Simulation summary

AsK7S2 (Pnma, #62) | HSE06+D3 | net magnetic moment 0.00 μB per atom
BaCa2O3 (P-3m1) | r²SCAN | net magnetic moment 0.00 μB per atom
SeO2 (P212121) | r2SCAN+rVV10 | volume 15.3 Å³ per atom [observed: SeO2 (P42/mbc): volume 14.75 Å³/atom (286 K, diffraction)]
ScTiO (P4/nmm) | r²SCAN | largest atomic moment 0.59 μB | magnetisation 0.00 T | size of the spin polarisation at Fermi level 0.00 % | lead of parallel spins over the best other order -32 meV per magnetic atom